Computed values

KY2PS2 (P-3m1) / GW (G₀W₀@r2SCAN) / theoretical band-gap energy: 1.94 eV
Ti3W2Ga3H (#193) / PBE / formation enthalpy: -0.29 eV atom⁻¹
PdHg2 (P4/mmm) / r2SCAN / width of the spectral range with hyperbolic behavior: 0.00 eV / C* value in CIELAB colour space: 7 / L*: 81 / a* value: -1 / color coordinate b*: 7 / lowest of the three principal plasma energies: 5.51 eV
LiTiNi2 (Fm-3m) / PBEsol / formation enthalpy: -0.20 eV atom⁻¹
RbCd2As2H (#107), start: r²SCAN / derived from G₀W₀@r2SCAN / theoretical G0W0 bandgap mismatch relative to a target of 1.7 eV: 0.49 eV
ordered Na0.2Li0.8 (#87) / r2SCAN / magnetic moment per atom: 0.00 Bohr magnetons per atom
TlTa2Te4 (#166) / r2SCAN+rVV10 / max. eigenvalue of the ωp tensor: 3.05 eV / average in-plane plasma frequency: 3.05 eV
cadmium tetraphosphide (#14) / HSE06 / theoretical band-gap energy: 0.95 eV [measured: band gap 1.15 eV (monoclinic, polycrystal, thermal gap from electrical measurements, resistivity and Hall constant)]
palladium thiophosphate (#164) / HSE06 / cell volume per atom: 25.8 Å³ per atom [measured: volume 22.54 Å³/atom (diffraction)]
NiPtS2 (#47) / HSE06, on the structure from r2SCAN, of the electrons alone, at long wavelengths / HSE06 refractive index: 3.235 / Δn (HSE06): 0.557
Pr2MgAu5Zn2 (#166) / PBEsol, Reuss's bound at 300 K / BR (300 K, PBEsol): 89.6 GPa
BaNi2P4 (#71) / r2SCAN / cell volume per atom: 17.6 Å³ per atom
AgZn2InTe4 (#82) / HSE06 / theoretical min. direct gap: 1.34 eV
ZrMoTc2 (#225) / r2SCAN / planar-surface αs: 35 % / −Re(ε)/Im(ε) at a wavelength of 633 nm: 0.02 / reflectance R at λ = 633 nm: 67 % / visible light transmission (VLT) at 10 nm film thickness: 9 % / polarised reflectance contrast ΔR at 633 nm: 0 points / ⟨ε2^inter⟩ (λ = 800–2500 nm): 50.5
LiCoSeS (#156) / HSE06 / theoretical min. direct gap: 2.20 eV
KSr2Nb3O10 (Cmcm) / r2SCAN (remark: with a line 93% as strong at 186 cm⁻¹) / ν of the most intense IR absorption: 196 1/cm